{"formula": "Pb2SnTiO6", "sg": "Fm-3m", "case": "1.5 GPa", "xc": "DFT (PBEsol)", "a [angstrom]": 7.969, "mass per unit volume [g cm⁻³]": 8.884, "avg. NN distance rNN [angstrom]": 2.128, "shortest bond length from Sn to its first coordination sphere [angstrom]": 2.041, "maximum distance from Sn to its first-shell neighbors [angstrom]": 2.041, "volumetric strain [%]": -0.826}
{"formula": "GeZr3O8", "sg": "Amm2", "xc": "DFT (PBE)", "calculated lowest direct bandgap [eV]": 2.601}
{"formula": "PbBr2", "sg": "P42/mnm", "case": "-0.5% biaxial strain in the (001) plane", "expt.": "unstrained PbBr2 (Pnma): optical gap 3.97 eV (8 K, polarized reflectance)", "xc": "HSE06@PBE", "calculated energy gap [eV]": 3.19}
{"formula": "ZnSnO3", "sg": "R32", "xc": "RPBE", "remark": "doubtful: it includes the strain energy of another functional's geometry", "ΔHf [eV per atom]": -1.31}
{"formula": "4H-Ge", "expt.": "Ge (Fd-3m): volume 22.63 Å³/atom (298 K, diffraction)", "xc": "DFT (PBE)", "average volume per atom [A^3/atom]": 24.0}
{"formula": "HfNbCN", "sg": "P-6m2", "xc": "DFT (PBEsol)", "remark": "without LO-TO splitting", "highest Γ-point phonon frequency [1/cm]": 655}
{"formula": "SbTaS4", "sg": "P-6m2", "xc": "DFT-LDA", "average volume per atom [A^3/atom]": 19.5}
{"formula": "MnBi2S4", "case": "two-dimensional structure", "xc": "HSE06 hybrid DFT", "calculated energy gap [eV]": 1.82}
{"formula": "WTi3O8", "sg": "P2/m", "case": "+0.75% shear strain between [010] and [001]", "xc": "r2SCAN meta-GGA", "remark": "doubtful", "density of states N(E) averaged over approximately EF ± 0.4 eV [states/eV per atom]": 0.388}
{"formula": "ZnSiN2", "sg": "P3m1", "case": "under uniaxial strain of +1.6% in the [1-100] direction", "xc": "DFT (PBEsol)", "energy relative to the unstrained structure [meV atom⁻¹]": 2.097, "axial stress under uniaxial loading (tensile positive) [GPa]": 4.132}
{"formula": "ScAlN2", "sg": "R-3m", "xc": "rev-vdW-DF2", "ΔHf [eV per atom]": -1.75}
{"formula": "Cd2ZnTe3", "sg": "Cm", "case": "ordered, space group Imm2", "xc": "DFT (PBEsol)", "a [angstrom]": 7.781, "length of lattice vector b [angstrom]": 13.45, "lattice parameter c [angstrom]": 4.472, "mass per unit volume [g cm⁻³]": 5.834, "avg. NN distance rNN [angstrom]": 2.689}
{"formula": "ZnGeSi2P4", "sg": "I-4", "xc": "DFT (PBE)", "average volume per atom [A^3/atom]": 20.3}
{"formula": "CrFe2Al", "sg": "Fm-3m", "xc": "DFT-LDA", "remark": "doubtful", "average volume per atom [A^3/atom]": 10.6}
{"formula": "TiSn2S6", "case": "two-dimensional structure, biaxial in-plane strain ε = +0.75%", "xc": "DFT-LDA", "EA [eV]": 6.06}
{"formula": "Fe2Pt", "sg": "I4/mmm", "xc": "DFT (PBEsol)", "mass per unit volume [g cm⁻³]": 13.35, "avg. NN distance rNN [angstrom]": 2.486, "a [angstrom]": 2.893, "lattice parameter c [angstrom]": 9.120, "average nearest-neighbor distance at the 12-coordinate Pt site [angstrom]": 2.710}